DFT results

compound  symmetry  case  theory  remark  result  measured
TiTaO4  P2/c, no. 13  -  MN15-L  -  largest spin moment on one atom 0.829 μB  -
TaIrCo4  F-43m, no. 216  -  r2SCAN meta-GGA  doubtful  formation energy -0.22 eV/atom  -
SnBiSbTe4  P2_1/m, no. 11  -  r2SCAN+rVV10  -  density 6.792 g/cm³; mean distance to the nearest neighbour 3.044 Å; lattice constant a 7.591 Å; lattice constant b 4.379 Å; lattice constant c 14.34 Å; β of the conventional cell 100.1 °  -
C4H9N5  C2/c, no. 15  -1.5% biaxial strain in the (001) plane  optB88-vdW  -  volume 8.3 Å³/atom  unstrained C4H9N5 (C2/c): volume 8.69 Å³/atom (150 K, diffraction)
MoNi5  P-62m  -  WC  doubtful: it includes the strain energy of another functional's geometry  formation energy -0.07 eV/atom  -
bismuthinite (Bi2S3)  Pnma, no. 62  -  B3PW91  -  theoretical band gap 2.44 eV  band gap 1.3 eV (direct)
CdHgO2  P4/nmm  -  HSE06 hybrid DFT  doubtful: it includes the strain energy of another functional's geometry  formation energy -0.54 eV/atom  -
TaNbPd3  P4mm, no. 99  -  OFR2  -  density of states within about 0.2 eV of the Fermi level 0.662 states/eV per atom  -
BeO  P42/mnm  +1% biaxial strain in the (001) plane  Tersoff (force field)  -  lowest optical phonon at the zone centre (negative if imaginary) 218.8 cm⁻¹  -
FePd7  I4/mmm  -  r2SCAN meta-GGA  -  magnetic moment 0.76 μB/atom  -
Au4Ga  I-42m, no. 121  -  r2SCAN meta-GGA  -  volume 18.9 Å³/atom  -
MnCu2Zn  P4/mmm, no. 123  -0.5% biaxial strain in the (001) plane  BEEF-vdW  -  density of states within about 0.4 eV of the Fermi level 0.630 states/eV per atom; largest spin moment on one atom 3.186 μB  -